[r²SCAN+rVV10] WMo3SeTe7 [Pm]: volume = 25.6 Å^3/atom
[PBE+D3(BJ)] NbSSe [P-6m2]: volume = 19.3 Å^3/atom
[MACE-MPA-0+D3(BJ) (machine-learned potential)] 8H-SiC, uniaxial strain ε = +1.5% along [11-20]: volume = 10.4 Å^3/atom [experiment: unstrained SiC (8-layer polytype, P63mc): volume 10.34 Å³/atom (diffraction)]
[BLYP] 15R-ZnS: volume = 21.0 Å^3/atom [experiment: volume 19.85 Å³/atom (15-layer polytype, diffraction)]
[PBE] LaLuF6 [P2/m]: volume = 15.9 Å^3/atom
[AM05] rock-salt ZnO [Fm-3m]: volume = 9.7 Å^3/atom [experiment: ZnO (P63mc): volume 11.90 Å³/atom (293 K, diffraction)]
[rev-vdW-DF2] ordered As2Se0.5S0.5 [Pc]: volume = 22.0 Å^3/atom
[LDA] In3P2As [P3m1], (0001)-plane biaxial strain: +2%: volume = 26.3 Å^3/atom
[r²SCAN+rVV10] InAl4Sb5 [R3m], at 3 GPa: volume = 28.9 Å^3/atom
[PBEsol] ordered Ge0.75Si0.25 [P6_3mc], (0001)-plane biaxial strain: -0.8%: volume = 21.8 Å^3/atom
[MEAM (force field)] wurtzite AlN [P63mc]: volume = 10.4 Å^3/atom [experiment: volume 10.43 Å³/atom (diffraction)]
[PET-MAD-S 1.6 (machine-learned potential)] HgSe2 [Pa-3]: volume = 26.1 Å^3/atom
[rigid-ion Morse (force field)] SrCaTi2O6 [P4/mmm], at a pressure of 2.5 GPa: volume = 11.6 Å^3/atom
[LDA] Pb3Si3C2 [P3m1]: volume = 22.5 Å^3/atom
[PBEsol] YCd3 [Fm-3m], at a pressure of 1 GPa: volume = 21.6 Å^3/atom [experiment: YCd3 (Fm-3m) at ambient pressure: volume 25.45 Å³/atom (diffraction)]
[PBE] MgY4ScOs2 [R-3m], at a pressure of 3 GPa: volume = 21.7 Å^3/atom